Simulation summary

Os2SmB2 (Fddd) was studied in r2SCAN, where its average imaginary part of the interband relative permittivity (800–2500 nm) equals 22.
Co6Mn5Mo (Immm) was studied in r2SCAN, where its volume per atom equals 12.0 Å³/atom.
Within r2SCAN+rVV10, PdBrF (R-3m) is found to have an energy above the convex hull of 64 meV atom⁻¹, an atomization energy per atom of 3.12 eV/atom and a ρ of 5.34 g/cm3.
Y-type hexaferrite Fe6ZnBaO11 was studied in r2SCAN+U, where its occupation n_2p per O atom equals 5.2 and its occupied O 2p band center relative to the valence band maximum equals -3.10 eV.
Na2BiInTe4 (P2/m) was studied in r2SCAN+rVV10, where its effective mass of electrons equals 0.30 mₑ.
Within r2SCAN, Hf2TiPd4Sb4 (Pm) is found to have an average volume of hafnium atoms by Bader partitioning of 15.1 Å³, an average volume of titanium atoms by Bader partitioning of 11.7 Å³, an average volume of palladium atoms by Bader partitioning of 19.6 Å³ and an average volume of antimony atoms by Bader partitioning of 25.5 Å³.
LuAgCs2Br6 (Fm-3m) was studied in r2SCAN+rVV10, where its theoretical Eg^dir equals 4.14 eV.
Experimentally, Y2NiMnO6 (P21/c) has a saturation moment per atom of 0.485 μB (polycrystal, magnetisation at 5 K and 5 T). Y2NiMnO6 (C2/m) was studied in r2SCAN+U, where its magnetization equals 0.54 T.
CsPdP4O12 (P21) was studied in r2SCAN, where its magnetic moment per atom equals 0.06 μB per atom.
C9H9N3O6 (P-1) was studied in r2SCAN+rVV10, where its energy above the convex hull equals 393 meV atom⁻¹, its atomization energy per atom equals 4.82 eV/atom and its ρ equals 1.68 g/cm3.
Within r2SCAN+rVV10, Na2BaThTe4 (P2/m) is found to have a volume per atom of 35.6 Å³/atom.
Sr10Si10O (Immm) was studied in r2SCAN, where its average imaginary part of the interband relative permittivity (800–2500 nm) equals 9.0.